First-principles data

With HSE06+D3(BJ), we obtain for rhombohedral InGa3Te2Se2 (space group R3m) (+1% biaxial strain in the (0001) plane) (remark: without LO-TO splitting) a highest Γ-point phonon frequency of 297 cm-1.
Calculations on cubic CuAgZn2 (space group Fm-3m) with hybrid DFT (HSE06) (remark: without LO-TO splitting) yield a highest Γ-point phonon frequency of 169 cm-1.
With PET-OMat-S (machine-learned potential), we obtain for B2 RhGa (space group Pm-3m) (remark: without LO-TO splitting) a highest Γ-point phonon frequency of 177 cm-1.
Calculations on rhombohedral MgLa2SnO6 (space group R-3) with DFT (PBEsol) (remark: without LO-TO splitting) yield a highest Γ-point phonon frequency of 664 cm-1. As measured, MgLa2SnO6 (P21/c) has a highest zone-centre phonon of 668.6 cm⁻¹ (powder, Raman).
Calculations on trigonal PbInFeF6 (space group P3m1) with SevenNet-0 (machine-learned potential) (remark: without LO-TO splitting) yield a highest Γ-point phonon frequency of 418 cm-1.
With SevenNet-0 (machine-learned potential), we obtain for hexagonal Ca2PtAuP2 (space group P-6m2) (+4.5% biaxial strain in the (001) plane) (remark: without LO-TO splitting) a highest Γ-point phonon frequency of 298 cm-1.
Calculations on trigonal RbZnSbI6 (space group P312) with DFT (r2SCAN) (remark: without LO-TO splitting) yield a highest Γ-point phonon frequency of 155 cm-1.
With MACE-MPA-0 (machine-learned potential), we obtain for rhombohedral Ti2SbS (space group R3m) (remark: without LO-TO splitting) a highest Γ-point phonon frequency of 266 cm-1.